BaCuFeF6 in P2_12_12_1 by r2SCAN+U => volume 14.8 Å³/atom
Lu3InC in Pm-3m by DFT (PBEsol) => volume 20.9 Å³/atom
ScSbO4 in Cmmm by DFT (r2SCAN) => volume 11.9 Å³/atom
Sr2AuGaS4 in P4_2/mmc, spin polarisation off by DFT (r2SCAN) => volume 26.4 Å³/atom
Ag2S2O5 in C2 by r2SCAN+rVV10 => volume 13.8 Å³/atom
TiFe3Ga2 in P-3m1 by DFT (r2SCAN) => volume 13.2 Å³/atom
Pt2TiSiS6 in C2/m by r2SCAN+rVV10 => volume 20.5 Å³/atom
Na5SnP3 in P2_1/c by hybrid DFT (HSE06) => volume 22.7 Å³/atom [lab value: volume 23.00 Å³/atom (diffraction)]
Cs5KAsI3 in C2/m by r2SCAN+rVV10 => volume 50.0 Å³/atom
GaC3 in R-3m by DFT (r2SCAN) => volume 9.1 Å³/atom
KCu2O2 in Cmcm by r2SCAN+U => volume 14.2 Å³/atom
MnAl3 in I4/mmm by DFT (r2SCAN) => volume 14.4 Å³/atom